DD-RSH-CAM gives orthorhombic perovskite zinc metagermanate a calculated widest DOS gap near the Fermi level EF of 5.486 eV and a calculated E_gap (HOMO-LUMO) of 5.486 eV.
r2SCAN gives Ga incorporated on the Si sublattice in Cu2MgS4Si in Pmn21, No. 31 (substitution level 1/4) a calculated widest DOS gap near the Fermi level EF of 2.226 eV and a calculated E_gap (HOMO-LUMO) of 0.000 eV. When undoped Cu2MgS4Si (orthorhombic, Pmn21) is measured, the band gap is 3.2 eV.
M05-2X gives Se incorporated on the N sublattice in hexagonal β-CCuNS (substitution level 1/8) (remark: doubtful: the run may have ended in a false, metastable or unconverged electronic or spin state) a calculated widest DOS gap near the Fermi level EF of 2.212 eV. Experimentally, undoped CCuNS (P63mc) has a band gap of 3.6 eV.
HSE06 predicts that Si substituting for N (next to 4 Sc and 2 Y) in YSc6InN8 in C2/m (1 in 16) has a calculated widest DOS gap near the Fermi level EF of 0.453 eV.
HSE06 gives Au incorporated on the Zr sublattice in reidite (zirconium(IV) silicate) in I41/a, No. 88 (x_Au = 12.5%) a calculated widest DOS gap near the Fermi level EF of 3.038 eV, a calculated E_gap (HOMO-LUMO) of 1.437 eV, a total spin magnetic moment of the cell of 1 μB and a highest spin moment of any atom of 0.416 μB. In the lab, undoped ZrSiO4 (body-centred tetragonal, I41/amd) shows a band gap of 6.5 eV (approximate experimental value).
r2SCAN+rVV10 gives Au incorporated on the Zn sublattice (site 1 of 4) in Cd3HgS8Zn4 in Pm, No. 6 (substitution level 1/8) (remark: doubtful) a calculated widest DOS gap near the Fermi level EF of 1.127 eV.
DSH gives Cl substituting for O (site 1 of 4) in Rb2Se2O7 in C2/c (1 in 28) a calculated widest DOS gap near the Fermi level EF of 5.435 eV, a calculated E_gap (HOMO-LUMO) of 5.435 eV, a total spin magnetic moment of the cell of 1 μB and a highest spin moment of any atom of 0.262 μB.
PBE0 predicts that Mg3N8Si3Y2 in Pm, No. 6 has a calculated widest DOS gap near the Fermi level EF of 3.073 eV and a calculated E_gap (HOMO-LUMO) of 3.073 eV.
HSE06 predicts that In incorporated on the Tl sublattice in Cs2SbTl in P21/m, No. 11 (x_In = 12.5%) has a calculated widest DOS gap near the Fermi level EF of 0.840 eV and a calculated E_gap (HOMO-LUMO) of 0.840 eV.
DD-r2SCANH predicts that scandium orthoniobate in C2/m, No. 12 has a calculated widest DOS gap near the Fermi level EF of 5.871 eV and a calculated E_gap (HOMO-LUMO) of 5.871 eV. In the lab, ScNbO4 (monoclinic wolframite-type, P2/c) shows a band gap of 4.8 eV (powder, UV-vis diffuse reflectance).
LAK gives W substituting for Al (site 1 of 4) in kyanite (Al2SiO5) in P-1 (1 in 8) a calculated widest DOS gap near the Fermi level EF of 3.034 eV and a calculated E_gap (HOMO-LUMO) of 2.657 eV. Measurements on undoped Al2SiO5 (kyanite, P-1) find a band gap of 9.4 eV (300 K, normal-incidence specular reflectance).
HSE06 gives Sn incorporated on the B sublattice (site 2 of 2) in Al4As7B3 in Imm2, No. 44 (substitution level 1/6) a calculated widest DOS gap near the Fermi level EF of 1.254 eV and a calculated E_gap (HOMO-LUMO) of 0.000 eV.